Simulation summary

At the DFT (PBEsol) level, Cd2CaSb2 (space group P-3m1) shows a ρ_calc of 6.093 g/cm^3, a mean nearest-neighbour distance of 2.923 Å, a unit-cell edge length a of 4.627 Å, a lattice parameter c of 7.473 Å and an average distance from the Sb site to its 7 nearest neighbors of 3.015 Å. In the lab, it shows a = 4.649, c = 7.597 Å (diffraction). According to DFT-LDA, AlGa2P3 (space group Imm2) has a ρ_calc of 3.635 g/cm^3 and a mean nearest-neighbour distance of 2.338 Å. At the DFT-LDA level, AlGa2N3 (space group P3m1) shows a ρ_calc of 5.328 g/cm^3, a mean nearest-neighbour distance of 1.904 Å, a unit-cell edge length a of 3.129 Å, a lattice parameter c of 7.661 Å and an average distance from the N site to its 4 nearest neighbors of 1.916 Å. According to DFT (PBE), Cu2In2O5 (space group P63/mmc) has a ρ_calc of 6.154 g/cm^3, a mean nearest-neighbour distance of 2.031 Å, a unit-cell edge length a of 3.499 Å, a lattice parameter c of 22.23 Å and an average distance from the Cu site to its 4 nearest neighbors of 2.036 Å. At the DFT (PBE) level, TiWO4 (space group Cmmm) shows a ρ_calc of 7.412 g/cm^3, a mean nearest-neighbour distance of 1.989 Å, a unit-cell edge length a of 6.676 Å, a lattice constant b of 6.917 Å, a lattice parameter c of 2.869 Å and an average distance from the W site to its 6 nearest neighbors of 2.010 Å. At the DFT (r2SCAN) level, Zn3Se2S (space group Cmc21) shows a ρ_calc of 4.929 g/cm^3, a mean nearest-neighbour distance of 2.377 Å, a unit-cell edge length a of 11.81 Å, a lattice constant b of 6.816 Å, a lattice parameter c of 6.463 Å and an average distance from the Se site to its 4 nearest neighbors of 2.453 Å. At the DFT (PBEsol) level, SnLi2Cl6 (space group Fm-3m) shows a ρ_calc of 2.553 g/cm^3, a mean nearest-neighbour distance of 2.642 Å, a unit-cell edge length a of 9.649 Å and an average distance from the Li site to its 12 nearest neighbors of 3.411 Å. According to DFT (PBEsol), bcc niobium metal (biaxially strained by -1.5% in the (001) plane) has a ρ_calc of 8.954 g/cm^3, a mean nearest-neighbour distance of 2.819 Å, a shortest bond length from Nb to its first coordination sphere of 2.819 Å, a longest Nb–neighbour distance in the first coordination sphere of 2.819 Å and an out-of-plane strain normal to (001) of 1.567 %. When unstrained Nb (Im-3m) is measured, the density is 8.55 g/cm³ (298 K). At the DFT (PBE) level, ordered Sn0.5Si0.5O2 (space group P21) shows a ρ_calc of 3.481 g/cm^3, a mean nearest-neighbour distance of 1.749 Å, a unit-cell edge length a of 5.281 Å, a lattice constant b of 4.936 Å, a lattice parameter c of 7.715 Å and a lattice parameter β (conventional cell) of 90.04 deg. At the DFT (PBEsol) level, MoCo2 (space group Fd-3m) (-1.2% biaxial strain in the (001) plane) shows a ρ_calc of 10.27 g/cm^3, a mean nearest-neighbour distance of 2.419 Å, a shortest bond length from Co to its first coordination sphere of 2.286 Å, a longest Co–neighbour distance in the first coordination sphere of 2.312 Å and an out-of-plane strain normal to (001) of 1.072 %. At the DFT (PBEsol) level, PbSi4 (space group R3m) shows a ρ_calc of 4.556 g/cm^3, a mean nearest-neighbour distance of 2.404 Å, a unit-cell edge length a of 4.020 Å, a lattice parameter c of 49.93 Å and an average distance from the Pb site to its 4 nearest neighbors of 2.594 Å. According to DFT (PBEsol), ordered Mg0.5Zn0.5Se (space group P-4m2) has a ρ_calc of 4.237 g/cm^3, a mean nearest-neighbour distance of 2.484 Å, a unit-cell edge length a of 4.080 Å, a lattice parameter c of 5.829 Å and an average distance from the Se site to its 4 nearest neighbors of 2.508 Å. According to DFT (r2SCAN), Li2Sn (space group Fm-3m) has a ρ_calc of 3.171 g/cm^3, a mean nearest-neighbour distance of 2.825 Å, a unit-cell edge length a of 6.524 Å and an average distance from the Li site to its 4 nearest neighbors of 2.825 Å. According to DFT (PBE), CuO2 (copper peroxide) (space group Fd-3m) (biaxially strained by -2% in the (001) plane) has a ρ_calc of 4.442 g/cm^3, a mean nearest-neighbour distance of 1.903 Å, a shortest bond length from Cu to its first coordination sphere of 1.903 Å, a longest Cu–neighbour distance in the first coordination sphere of 2.051 Å and an out-of-plane strain normal to (001) of 4.933 %. According to rev-vdW-DF2, Sn3SrO4 (space group Cm) has a ρ_calc of 5.907 g/cm^3, a mean nearest-neighbour distance of 2.177 Å, a unit-cell edge length a of 5.118 Å, a lattice constant b of 4.800 Å, a lattice parameter c of 11.63 Å and a lattice parameter β (conventional cell) of 92.58 deg. According to DFT (PBE), ordered SnSe0.5Te0.5 (space group R-3m) has a ρ_calc of 6.092 g/cm^3, a mean nearest-neighbour distance of 3.083 Å, a unit-cell edge length a of 4.410 Å, a lattice parameter c of 21.56 Å and an average distance from the Sn site to its 6 nearest neighbors of 3.118 Å.